Crystal; Space group; System; Functional; Remark; Result; measured
Cd2Zn3Te5; I-4m2, no. 119; shear strain of +2.4% between the [100] and [001] directions; bond-order (force field); -; lowest q = 0 optical phonon frequency ν_opt (minus sign if imaginary) 44.16 cm-1; -
CaPtGe; P63/mmc, no. 194; -; r2SCAN meta-GGA; -; "length of lattice vector a 4.259 Å; c 8.119 Å; D_calc 8.015 g/cm³; average nearest-neighbor distance 2.702 Å"; -
Ca3MgO4; Cmmm; -; r2SCAN meta-GGA; -; "lowest q = 0 optical phonon frequency ν_opt (minus sign if imaginary) 135.1 cm-1; orientationally averaged electronic relative permittivity εr,∞ 3.478; orientationally averaged refractive index in the long-wavelength limit 1.865"; -
ScAgTiS4; Imma, no. 74; -; DFT-LDA; -; calculated band gap 0.00 eV; -
YNi2B2C; I4/mmm, no. 139; +2.4% biaxial strain in (100), no Poisson relaxation; DFT-LDA; -; electronic density of states near the Fermi level (within about 0.2 eV) 0.539 states/eV per atom; -
stannite-type CuMn2InSe4; I-42m, no. 121; -; B3LYP; -; net spin moment 0.00 μB/atom; -
CaNi3Zn2; P6/mmm; -; PET-OMat-S (machine-learned potential); -; ΔEf -0.28 eV atom⁻¹; -
FeCr2S4; C2/m, no. 12; (001)-plane biaxial strain: -0.8%; DFT (PBEsol); without LO-TO splitting; highest phonon wavenumber at q = 0 (without LO–TO splitting) 454 cm-1; unstrained FeCr2S4 (cubic spinel, Fd-3m): highest zone-centre phonon 380 cm⁻¹ (single crystal, FIR reflectivity)